Simulation summary

- Na2CdSTe [P3m1], (11-20) surface, 11.4 Å film: DFT (r2SCAN) calculated smallest direct gap 2.144 eV
- Tl2Cu2GeTe4 [Fmm2], (110) surface, 4.1 Å film: DFT (r2SCAN) calculated smallest direct gap 0.789 eV
- rutile SnO2 [P42/mnm, No. 136], (101) face, d_slab = 10.7 Å: hybrid DFT (HSE06) calculated smallest direct gap 2.272 eV [expt.: bulk SnO2 (rutile, P42/mnm): band gap 3.54 eV (298 K, direct)]
- orthorhombic Ag2SiSe3 [Cmc21, No. 36], (100) face, d_slab = 6.0 Å: HISS calculated smallest direct gap 3.026 eV
- triclinic MgBi2F12 [P-1, No. 2], nanosheet, number of layers: 1: rVV10 calculated smallest direct gap 2.385 eV
- hexagonal LiBaP [P-6m2, No. 187]: HISS calculated smallest direct gap 1.600 eV
- tetragonal SrB2C2 [I4/mcm, No. 140]: hybrid DFT (HSE06) calculated smallest direct gap 1.398 eV, harmonic mean of the directional hole effective masses 0.490 m_0
- InGa4Sb5 [I-4], (100) surface, 9.8 Å film: DFT (r2SCAN) calculated smallest direct gap 0.970 eV
- W5S7Se3 [Cm], sheet, 2 layers: r²SCAN+D3(BJ)-ATM+SOC calculated smallest direct gap 1.516 eV [expt.: WS1.4Se0.6 (alloy, P63/mmc): optical gap 1.81 eV (1 layer, micro-photoluminescence peak)]
- rhombohedral MgPbS2 [R-3m, No. 166], (11-20) face, d_slab = 7.8 Å: DFT-LDA calculated smallest direct gap 2.025 eV
- LiSnBr3 [R3c], (11-20) surface, 7.2 Å film: HISS calculated smallest direct gap 4.078 eV
- Cd2SeTe [I-42d], (110) surface, 4.4 Å film: DFT (r2SCAN) calculated smallest direct gap 2.316 eV
- trigonal CsRbCd2P2 [P-3m1, No. 164], (11-20) face, d_slab = 11.0 Å: DFT-LDA calculated smallest direct gap 0.593 eV
- SrYCuSe3 [P21/m], (001) surface, 8.7 Å film: hybrid DFT (HSE06) calculated smallest direct gap 2.281 eV
- tetragonal Ba2Se3 [I41md, No. 109], (110) face, d_slab = 8.6 Å: hybrid DFT (HSE06) calculated smallest direct gap 2.476 eV
- rhombohedral Sr2AsI [R-3m, No. 166], (11-20) face, d_slab = 18.2 Å: hybrid DFT (HSE06) calculated smallest direct gap 1.738 eV